With rev-vdW-DF2, we obtain for Lu2IClBr4 (space group P1) a calculated electronic band gap of 3.4 eV.
Calculations on Pd2Pt3Ag4 (space group Fmm2) with HISS yield a calculated electronic band gap of 0.0 eV.
With r2SCAN50, we obtain for silicon monophosphide (space group P-3m1) (+0.5% biaxial strain in the (0001) plane) a calculated electronic band gap of 3.0 eV. Experiment gives unstrained SiP (Cmc21) a band gap of 1.71 eV.
Calculations on calcium dioxide (space group C2/c) with hybrid DFT (HSE06) yield a calculated electronic band gap of 5.2 eV.
With optB88-vdW, we obtain for Co2GaGe (space group Fm-3m) a calculated electronic band gap of 0.0 eV.
Calculations on Pb3ZnSe4 (space group P4/mmm) with r2SCAN+SOC (remark: doubtful: the gap is so narrow that the bands may be crossed or inverted) yield a calculated electronic band gap of 0.0 eV.
With DFT-PBEsol, we obtain for SrCoSi (space group P4/nmm) a calculated electronic band gap of 0.0 eV.
Calculations on RbHgInF6 (space group P312) (on the lattice of RbHgScF6) with DD-r2SCANH+SOC yield a calculated electronic band gap of 8.3 eV.
Calculations on ordered Sn0.5Ge1.5C (space group Cm) with hybrid DFT (HSE06) yield a calculated electronic band gap of 0.0 eV.
Calculations on Ag2Bi2O2SSe (space group P4mm) with hybrid DFT (HSE06) yield a calculated electronic band gap of 1.2 eV.
With mBJ, we obtain for CaZn3SeTe3 (space group R3m) a calculated electronic band gap of 2.5 eV.
With hybrid DFT (HSE06), we obtain for A15 niobium-three-tin (+1% uniaxial strain along [111]) a calculated electronic band gap of 0.0 eV. Experiment gives unstrained Nb3Sn (A15, Pm-3n) a band gap of 0 eV (a metal, no gap).
With hybrid DFT (HSE06), we obtain for Mg3Zn2S3Se2 (space group R3m) (on the lattice of Cd3Zn2S3Se2) a calculated electronic band gap of 2.8 eV.
With DD-RSH-CAM+SOC, we obtain for Bi2SiO5 (space group Cmc21) (+3.6% shear strain between [001] and [010]) a calculated electronic band gap of 4.7 eV.
With PBEsol+DMFT, we obtain for Ni5Al2 (space group R-3m) a calculated electronic band gap of 0.0 eV.
With hybrid DFT (HSE06), we obtain for In2Al2P3As (space group Amm2) (on the lattice of In2Al2P3Sb) a calculated electronic band gap of 1.8 eV.
With hybrid DFT (HSE06), we obtain for Cu2CdSiSeTe3 (space group Cm) (-1% uniaxial strain along [100]) a calculated electronic band gap of 1.3 eV.
Calculations on NaMgBN2 (space group I-4m2) with hybrid DFT (HSE06) yield a calculated electronic band gap of 2.9 eV.
With DFT-PBEsol, we obtain for YAuSO (space group Cm) a calculated electronic band gap of 1.4 eV.
With DFT (LDA), we obtain for Sn2GePb5 (space group Cmm2) a calculated electronic band gap of 0.0 eV.
With Hartree-Fock, we obtain for trigonal Se (space group P3121) a calculated electronic band gap of 7.6 eV. Experimentally, it has a band gap of 1.74 eV (hexagonal, 300 K, direct).
With HSE12, we obtain for AgTi (space group P-6m2) a calculated electronic band gap of 0.0 eV.
Calculations on polar orthorhombic zirconium(IV) oxide with TASK yield a calculated electronic band gap of 5.1 eV. Experimentally, ZrO2 (phase not stated) has a band gap of 5.7 eV (approximate).
Calculations on calcium monoaluminate (space group P2_1/m) (-1.2% uniaxial strain along [100]) with r2SCAN-L yield a calculated electronic band gap of 5.2 eV.